Calculated properties

## tetragonal Cd2SSe in P-4m2, -2.4% biaxial strain in (001), no Poisson relaxation
WC results
mean electron effective mass: 0.08 m_e

## CsCl-type LuHg
DFT-LDA results
volume: 22.4 Å³/atom
lab value: volume 23.46 Å³/atom (diffraction)

## ScAlN2 in R3m, +1% uniaxial strain along [1-100]
DFT (PBE) results
remark: doubtful
hole mass (harmonic mean over directions): 2.179 m_e

## defect chalcopyrite HgGa2Te4 in I-4
DFT (PBEsol) results
elastic constant C33: 47.69 GPa
elastic constant C44: 25.39 GPa
Poisson's ratio (Hill average): 0.260
longitudinal speed of sound in a polycrystal: 2.909 km/s
transverse speed of sound in a polycrystal: 1.657 km/s
elastic Debye temperature: 174.0 K

## orthorhombic YSc2GaN4 in Cmmm
PET-OMAD-S+D3(BJ) (machine-learned potential) results
shear modulus (Hill average): 121.6 GPa
Young's modulus (Hill average): 303.8 GPa
Poisson's ratio (Hill average): 0.249
longitudinal speed of sound in a polycrystal: 8.042 km/s
transverse speed of sound in a polycrystal: 4.651 km/s
elastic Debye temperature: 686.1 K

## TiP-type ZrAs in P63/mmc
DFT (PBEsol) results
lattice constant a: 3.781 Å
lattice constant c: 12.83 Å
density: 6.947 g/cm³
mean distance to the nearest neighbour: 2.678 Å
shortest distance from Zr to its first shell of neighbours: 2.645 Å
longest distance from Zr to its first shell of neighbours: 2.776 Å
lab value: a = 3.804, c = 12.867 Å (diffraction)

## cubic NiAg2Al in F-43m
DFT-LDA results
calculated band gap: 0.00 eV

## calcite LuBO3 in R-3c
DFT (PBEsol) results
lowest optical phonon at the zone centre (negative if imaginary): 97.53 cm⁻¹
mean lattice thermal conductivity at 300 K: 7.713 W/(m K)
lattice thermal conductivity across the c axis at 300 K: 7.492 W/(m K)
lattice thermal conductivity along the c axis at 300 K: 8.156 W/(m K)
mean lattice thermal conductivity at 300 K with a single isotope of each element: 7.816 W/(m K)

## B3 silver(I) bromide
GFN1-xTB (tight binding) results
volume: 31.6 Å³/atom
lab value: AgBr (Fm-3m): volume 24.07 Å³/atom (diffraction)

## defect chalcopyrite CdGa2Te4 in I-4
PET-OMAD-S (machine-learned potential) results
volume: 31.3 Å³/atom
lab value: volume 31.32 Å³/atom (diffraction)

## tetragonal HfZrTiN3 in I4mm
SevenNet-0 (machine-learned potential) results
shear modulus (Hill average): 110.0 GPa
Young's modulus (Hill average): 292.4 GPa
elastic constant C11: 441.2 GPa
elastic constant C12: 277.5 GPa
elastic constant C13: 168.4 GPa
elastic constant C33: 466.1 GPa

## trigonal SrSn2Si2 in P-3m1
DFT (PBEsol) results
density: 4.881 g/cm³
mean distance to the nearest neighbour: 2.787 Å
lattice constant a: 4.695 Å
lattice constant c: 6.793 Å
mean distance from the Sn site to its 4 nearest neighbours: 2.747 Å